DFT results

| formula | space group | case | expt. | functional | calculated band-gap energy [eV] |
|---|---|---|---|---|---|
| ErMn2Ge2 | I4/mmm | - | - | PBEsol+U | 0.0 |
| hexagonal Y3Pd2Sn3 | P-62m | - | - | GGA-PBEsol | 0.0 |
| rhombohedral LaPdAuIn | R3m | - | - | MS1 | 0.0 |
| monoclinic NaSO2Br | P21/m | (010) slab, 5.5 Å film | - | GGA-PBEsol | 1.8 |
| SiSbTe3 | R-3 | sheet, 1 layer | bulk SiSbTe3 (R-3): band gap 0.6 eV (powder, optical absorption edge) | HSE06+D3 | 1.6 |
| rhombohedral InAl3BAs5 | R3m | - | - | DFT-LDA | 0.0 |
| rhombohedral ordered InAs0.2Sb0.8 | R-3m | (11-20) slab, 8.4 Å film | - | HSE12s | 0.0 |
| ZrAg4 | - | (001) surface slab, about 14 Å thick ({110} on the underlying cubic axes), with Cu for the outermost Ag | - | HSE06 hybrid DFT | 0.0 |